DFT results

When V2Mo3O14 (Pmn21) is calculated with r2SCAN+U, the volume per atom is 13.6 Å³/atom. We ran DFT (r2SCAN) on Ca₂PO₃N (#19) (no spin) and found that its E_form is -2.65 eV/atom. When MoCoGa intermetallic (#216) is calculated with DFT (r2SCAN), the total magnetic moment per atom is 0.00 Bohr magnetons per atom. When L12 Fe3Ga (Pm-3m) is calculated with DFT (r2SCAN), the E_form is -0.12 eV/atom. We ran r2SCAN+rVV10 on Cs₂TlAs₃P₄(10-1) (#9) and found that its surface energy is 0.24 J m⁻². We ran DFT (r2SCAN) on the barium bismuth aluminum selenide Ba₂BiAlSe₅ (#62) and found that its total magnetic moment per atom is 0.00 Bohr magnetons per atom. We ran DFT (r2SCAN) on the yttrium platinum oxide Y₄Pt₄O₁₃ (#44) (temperature: 300, grain: 50) and found that its c-axis lattice thermal conductivity at 300 K from the Boltzmann transport equation with r2SCAN is 12.88 W/(m K) and its ratio of polycrystalline to single-crystal lattice thermal conductivity for 50 nm grains at 300 K in r2SCAN is 33 %. When Rb2CuZnSiAs3 (Pm) is calculated with r2SCAN with independent particles and HSE06's gap, the variation of the optical absorption onset with polarisation is 0.98 eV, the IPA optical dielectric constant is 7.90, the theoretical maximum solar cell efficiency for a film 500 nm thick is 19.9 % and the abs. coeff. (589 nm) is 22.03 per μm. We ran r2SCAN+rVV10, with independent particles on Hg₂ZnIn₆P₇S₂ (#44) and found that its 193 nm k value of the film is 2.34, its film refractive index at 193 nm is 1.62 and its film thickness required to reach an optical density of 3 at 193 nm is 46 nm. When LiThSbO (P4/nmm) is calculated with hybrid DFT (HSE06), the calculated band gap is 0.80 eV. When the nickel zirconium sulfide Ni₃Zr₄S₈ (#156) (start: r²SCAN, carriers: electrons) is calculated with G₀W₀@r2SCAN, with spin-orbit coupling where it matters, at 300 K, the m*_DOS (electrons, G0W0) is 4.05 m0. When Po₅Te₄I (#12) is calculated with r2SCAN+rVV10, the E_form is -0.02 eV/atom. When Ag2CuF8 (P21/c) is calculated with hybrid DFT (HSE06), the calculated band gap is 1.30 eV. We ran r2SCAN+rVV10 on CH₂BN (#25) and found that its E_form is -0.67 eV/atom. We ran Meep, on r2SCAN with the gap of HSE06 on RbBa₄Zr₄N₈F (#139) and found that its 193 nm extinction ratio as a wire-grid polarizer is 43.8 dB and its wire-grid polarizer transmittance at 193 nm is 27 %. We ran hybrid DFT (HSE06) on KCdWTe₂Cl₃ (#143) and found that its calculated smallest valence-to-conduction band separation at the same k-point is 1.53 eV. When SnS (Pnma) is measured, the volume is 24.19 Å³/atom (diffraction). We ran r2SCAN+rVV10 on SnS (Pca21) and found that its volume per atom is 27.0 Å³/atom. When Al₃AsSe₃ (#160) is calculated with r2SCAN+rVV10, the ρ is 3.95 g/cm³, the energy above the lowest-energy combination of other phases is 45 meV per atom and the atomization energy per atom is 4.04 eV/atom. We ran phonons at Γ and the response to a field (r2SCAN+rVV10) on Mg6As3P (P-3m1) (temperature: 900, bands: hse06, carriers: electrons, doping: 19) and found that its static dielectric constant used in AMSET is 21.7 and its effective polar-optical-phonon (POP) energy is 32 meV. We ran DFT (PBEsol) on NiAs-type scandium monotelluride(10-10) and found that its work function Φ is 3.75 eV. We ran G₀W₀@r2SCAN on the cesium tin oxide Cs₄SnO₄ (#15) (start: r²SCAN) and found that its minimum over k of E_c(k) − E_v(k) in r2SCAN-based G0W0 is 4.70 eV and its r2SCAN-based G0W0 direct–fundamental gap difference is 0.05 eV. We ran r2SCAN+U with independent particles and r2SCAN+U's gap, where absorption reaches 1 per μm on La2CuAlO6 (R-3) (remark: by direct transitions alone, 0.16 eV above the indirect gap) and found that its optical absorption edge taken at α = 1 μm⁻¹ is 1.36 eV. We ran DFT (r2SCAN) on LuBi (P-6m2) and found that its E_form is -0.64 eV/atom. We ran r2SCAN+U on the copper platinum vanadium oxide CuPt₂VO₇ (#2) and found that its largest atom-resolved magnetic moment is 0.75 μB, its net magnetization is 0.00 T and its energy advantage of parallel spin alignment over the best alternative arrangement is -17 meV per magnetic atom. We ran DFT (r2SCAN) on Mg₂Hf₆CN₇ (#225) and found that its total magnetic moment per atom is 0.00 Bohr magnetons per atom. In the lab, Mg2Sn (Fm-3m) shows a smallest direct gap of 1.2 eV and a density of 3.57 g/cm³ (antifluorite). We ran r2SCANh on cubic dimagnesium stannide and found that its calculated smallest valence-to-conduction band separation at the same k-point is 2.41 eV, its ρ is 3.62 g/cm³ and its energy above the lowest-energy combination of other phases is -69 meV per atom. When the lutetium palladium silicide Lu₂PdSi₃ (#20) is calculated with DFT (r2SCAN), the modulus of rigidity (G) is 62 GPa and the modulus of elasticity is 158 GPa. When Co4Ni4Pt (I4/mmm) is calculated with DFT (r2SCAN), the E_form is -0.04 eV/atom. When Mn₆Ti₅Ge₇O₃₀ (#2) is calculated with r2SCAN+U, with HSE06's ε∞, the low-frequency dielectric constant is 25.8. We ran DFT (r2SCAN) on Nb₂CuZn₅ intermetallic (#123) and found that its total magnetic moment per atom is 0.00 Bohr magnetons per atom. We ran Boltzmann equation in r2SCAN on Li2MgCrRe2B6P12 (Cm) (temperature: 300) and found that its lattice thermal conductivity anisotropy κ_max/κ_min at 300 K (r2SCAN) is 6.6, its mean phonon Γ/ω (r2SCAN, 300 K) is 0.6 % and its ratio of coherence conductivity κ_c to total lattice thermal conductivity κ_L at 300 K (BTE with the r2SCAN functional) is 3.31 %. When the cadmium zinc oxide CdZn₂O₃ (#9) is calculated with DFT (r2SCAN), the E_form is -1.46 eV/atom.